[HSE06@PBE] CaMgH4 (space group P21/m), (001) surface, 12.0 Å film: theoretical smallest direct gap = 4.540 eV
[HSEsol] zinc-blende AlAs (space group F-43m), (110) surface, 10.1 Å film: theoretical smallest direct gap = 1.913 eV [experiment: bulk AlAs (F-43m): smallest direct gap = 3.02 eV (at room temperature)]
[HSE06@PBE] wurtzite InP (space group P63mc), (10-10) surface, 10.9 Å film: theoretical smallest direct gap = 1.543 eV [experiment: InP (P63mc): band gap = 1.42 eV (nanostructure, 300 K, photoluminescence)]
[DFT-LDA] InAlO3 (space group R3c): theoretical smallest direct gap = 2.443 eV
[GGA-PBE] InGaNAs (space group R3m), (11-20) face, film thickness 3.8 Å: theoretical smallest direct gap = 1.770 eV
[GGA-PBE] BaHfO2 (space group R3m), (11-20) face, film thickness 5.5 Å (remark: doubtful: the gap is so narrow that the bands may be crossed or inverted): theoretical smallest direct gap = 0.213 eV
[PBE+D3] α-Li2O, (111) face, film thickness 5.3 Å: theoretical smallest direct gap = 3.141 eV
[DFT-LDA] Sn2CdSeTe2 (space group P21/m), (010) face, film thickness 4.4 Å: theoretical smallest direct gap = 1.027 eV
[optB88-vdW] GaAl4As4Sb (space group R3m): theoretical smallest direct gap = 0.162 eV
[HSE] CdI2-type MgBr2: theoretical smallest direct gap = 5.584 eV [experiment: band gap = 8.2 eV]
[GGA-PBE] KLuF4 (space group R-3m), (11-20) face, film thickness 7.8 Å: theoretical smallest direct gap = 5.943 eV
[HSE06@PBE] Li2ZrMoO6 (space group R-3), (11-20) face, film thickness 5.1 Å: theoretical smallest direct gap = 5.328 eV
[PBE+D3(BJ)] ScAgP2S6 (space group P-31c): theoretical smallest direct gap = 1.879 eV
[WC] SnGeO4 (space group Cmmm), (100) surface, 12.9 Å film: theoretical smallest direct gap = 0.453 eV
[revTPSS] LiSi2N3 (space group Cmc21): theoretical smallest direct gap = 5.715 eV
[rSCAN] GeSi2 (space group P3m1), (11-20) face, H-capped slab of thickness 7.8 Å: theoretical smallest direct gap = 1.453 eV
[PBE0@PBE] GeSn2S3Se3 (space group Cm), sheet, 2 monolayers: theoretical smallest direct gap = 1.789 eV
[GGA-PBE] ScAlN2 (space group P3m1), (11-20) face, film thickness 10.0 Å: theoretical smallest direct gap = 2.405 eV
[PW91] In2AlP2Sb (space group Imm2): theoretical smallest direct gap = 0.321 eV
[AM05] Al4GeO8 (space group C2/m), (001) face, film thickness 22.8 Å: theoretical smallest direct gap = 1.812 eV
[GGA-PBEsol] Ga2AsSb, (11-20) film, ~8 Å thick ({110} of the parent cubic lattice), outermost As replaced by N: theoretical smallest direct gap = 0.287 eV
[HSE] GaS (space group R-3m), sheet, 4 monolayers: theoretical smallest direct gap = 2.645 eV [experiment: GaS (3-layer polytype, R-3m): band gap = 2.55 eV (film, room-temperature photoluminescence)]
[r²SCAN] 2H-WS2 (space group P63/mmc), sheet, thickness 1 layer: theoretical smallest direct gap = 1.965 eV [experiment: bulk WS2 (P63/mmc): smallest direct gap = 1.98 eV (300 K, A exciton transition energy, exciton binding not added)]
[HSE06@PBE] ZrO2, (010) film, ca. 10 Å thick: theoretical smallest direct gap = 5.102 eV